Formula; Symmetry; experiment; Functional; Compression modulus [GPa]
BrCuSe3; #53; -; optB88-vdW, Reuss's bound, as under hydrostatic pressure; 18
stolzite (O4PbW); -; bulk modulus 64 GPa (scheelite type, 298 K, K' fixed at 4); HSE; 70
gamma′-Ni3Al; Pm-3m; bulk modulus 174.3 GPa (γ'); OFR2; 210
rhombohedral Bi; -; bulk modulus 31.5 GPa (298 K, isothermal); r2SCANh; 29
chalcopyrite CuGaS2; -; bulk modulus 96 GPa; HSE; 79
diamond-cubic Ge; #227; bulk modulus 75 GPa (4-coordinated); PET-OMAD, Reuss's bound at 300 K, on a structure that the potential relaxed and DFT didn't; 61
hcp Hf; #194; bulk modulus 109 GPa (hcp, polycrystal, 298 K); PET-MAD, Reuss's bound at 300 K, on a structure that the potential relaxed and DFT didn't; 80
skutterudite RhSb3; -; bulk modulus 95 GPa (skutterudite); r2SCAN, Reuss's bound at 300 K; 94
CdSiP2; I-42d; bulk modulus 97 GPa (chalcopyrite); HSEsol; 89
antifluorite Be2C; -; -; MS2; 212
altaite (PbTe); -; bulk modulus 45.6 GPa (rock salt, 0 K, ultrasonic wave velocity in single crystal); B3LYP; 36
half-Heusler NiSnTi; #216; bulk modulus 124.9 GPa; PBE+D3; 136
sinoite (N2OSi2); -; -; LAK; 159
β-Ga2O3; -; bulk modulus 185 GPa (β, Voigt average from measured single-crystal stiffnesses); r2SCAN0; 198
cubic spinel Ga2O4Zn; -; bulk modulus 233 GPa (spinel); rev-vdW-DF2; 176
Fe4LaSb12; #204; bulk modulus 89 GPa (skutterudite, 298 K, 99% dense); rev-vdW-DF2; 90
NaTl-type InLi; -; bulk modulus 39 GPa (NaTl type); optB86b-vdW; 35
CsSCN; Pnma; bulk modulus 13.2 GPa (adiabatic); r2SCAN+rVV10; 16
BN; F-43m; bulk modulus 400 GPa (zinc blende, 300 K); vdW-DF-cx; 376
IrAs3; Im-3; bulk modulus 150 GPa (skutterudite); optB88-vdW; 127
tetragonal Br5CsPb2; -; bulk modulus 11.5 GPa (tetragonal layered, high-pressure diffraction); PBE0; 12
rocksalt SbY; -; bulk modulus 58 GPa; r2SCAN+D4; 65
MAX-phase CGeTi2; -; bulk modulus 211 GPa (298 K, compression); r2SCAN+D4; 170
rutile F2Mn; #136; bulk modulus 89.44 GPa (rutile, 293 K, adiabatic, Hill average of single-crystal constants, pulse ultrasonic); GGA-PBE; 84